We ran r²SCAN on 2H-Si0.5Ge0.5 and found that its mean atomic volume is 21.3 Å3/atom.

We ran r²SCAN on TaW [Cmmm] (remark: doubtful: it includes the strain energy of another functional's geometry) and found that its ΔH_f is -0.05 eV per atom.

When a sheet of ZrSnSe4 (-1.2% biaxial strain in its plane) is calculated with r²SCAN, the work function Φ is 6.08 eV.

When SrCN2 [No. 166] is calculated with LDA (remark: doubtful), the DOS near E_F (about ±0.2 eV) is 0.256 states/eV per atom.

We ran MACE-MPA-0 (machine-learned potential) on Cd2LaSbO6 [R-3] and found that its mean atomic volume is 14.6 Å3/atom.

We ran EAM (force field) on L10 FeNi [No. 123] (+1% uniaxial strain along [001]) and found that its mean atomic volume is 11.4 Å3/atom. In the lab, unstrained FeNi (P4/mmm) shows a volume of 11.49 Å³/atom (diffraction).

We ran PW91 on In8AuCuMn2 [No. 89] (remark: doubtful: it includes the strain energy of another functional's geometry) and found that its ΔH_f is 0.02 eV per atom.

When rutile VO2 [P42/mnm] (-2.4% biaxial strain in the (001) plane) is calculated with GGA-PBE, the net magnetic moment μ is 0.33 μB/atom.

When BiSnCuAu [No. 156] (+2% biaxial strain in the (11-20) plane) is calculated with GGA-PBE, the ε_⊥ (normal to the (11-20) plane) is -2.500 %.

We ran GGA-PBEsol on Ni6FeMn [No. 123] (-2.25% biaxial strain in the (110) plane, other dimensions held) and found that its mean nearest-neighbor separation is 2.415 Å, its minimum distance from Mn to its nearest neighbors is 2.417 Å and its distance from manganese to the furthest atom in its first coordination sphere is 2.472 Å.

We ran WC on CuLi2Sb [No. 216] (+2% biaxial strain in the (001) plane) and found that its strain-induced change in total energy is 2.938 meV/atom and its average in-plane normal stress (+ tensile, − compressive) is 1.440 GPa.

When Ti2PbBaO6 [No. 38] (on the lattice of BaPbZr2O6) is calculated with GGA-PBE, the mean nearest-neighbor separation is 2.027 Å and the average distance from the Ti site to its 6 nearest neighbors is 2.126 Å.

When HgCd2BeTe4 [No. 25] is calculated with GGA-PBEsol (remark: without LO-TO splitting), the maximum zone-center phonon frequency (no LO-TO splitting) is 434 cm-1.

When LaFe3Si2 [P6/mmm] is calculated with PET-OMat-S (machine-learned potential) (remark: not the ground state), the G_H is 57.61 GPa, the modulus of elasticity (Hill average) is 148.6 GPa, the elastic stiffness constant C11 is 174.2 GPa, the elastic stiffness constant C12 is 82.88 GPa, the elastic stiffness constant C13 is 92.32 GPa and the elastic stiffness constant C33 is 176.8 GPa.

We ran r²SCAN on Ga3Y [No. 221] and found that its mean atomic volume is 19.1 Å3/atom.

We ran GFN1-xTB (tight binding) on ordered AlP0.375As0.625 [No. 38] and found that its mean atomic volume is 21.5 Å3/atom.

We ran r²SCAN on In3GaN4 [Pm] and found that its mean atomic volume is 14.5 Å3/atom.

When a sheet of W2Se3S is calculated with r²SCAN (remark: without LO-TO splitting), the maximum zone-center phonon frequency (no LO-TO splitting) is 394 cm-1.

We ran GGA-PBEsol on tetragonal Cu2S and found that its electron effective mass m* is 0.29 m_e.

When AlScCu2O4 [No. 164] is calculated with r²SCAN, the electron effective mass m* is 0.61 m_e.

When ordered Hf0.5Ti0.5B2 [No. 191] is calculated with WC, the lowest zone-center optical phonon frequency (negative if imaginary) is 226.4 cm-1.

We ran GGA-PBE on BiCo2Zr2Sb [No. 160] and found that its bulk modulus is 127 GPa.

When BaTi2SnO6 [Fm-3m] is calculated with GGA-PBEsol, the ΔH_f is -2.75 eV per atom.

When HfVO4 [Cmmm] (-3% biaxial strain in the (001) plane) is calculated with GGA-PBEsol, the mean atomic volume is 10.7 Å3/atom.